Crystal & Symmetry & Case & Method & Remark & Volume [Å³/atom] & experiment \\
\hline
AlCoMoTi & #47 & (010)-plane biaxial strain: -3% & PBE & - & 13.6 & - \\
BSi$_2$Ti$_6$ & #189 & (0001)-plane biaxial strain: +3% & PET-OMAD-S (machine-learned potential) & - & 14.7 & unstrained BSi2Ti6 (P-62m): volume = 14.86 Å³/atom (diffraction) \\
melilite-type Ge$_2$MgO$_7$Sr$_2$ & - & uniaxial strain ε = +1% along [001] & PET-MAD-S 1.6 (machine-learned potential) & - & 14.9 & - \\
Hf3ZrO8 & P-42m & -2% uniaxial strain along [001] & PBE & - & 11.1 & - \\
vacancy-ordered double perovskite Cl$_6$Rb$_2$Zr & #225 & - & MACE-MPA-0 (machine-learned potential) & - & 32.3 & volume = 29.29 Å³/atom (diffraction) \\
Al$_4$CuRu & #11 & - & PBEsol & - & 15.9 & - \\
BaO$_6$SrZr$_2$ & #44 & - & PBEsol & - & 14.2 & - \\
CoNb$_2$Ru$_3$Ti$_2$ & #69 & - & PBEsol & doubtful & 14.5 & - \\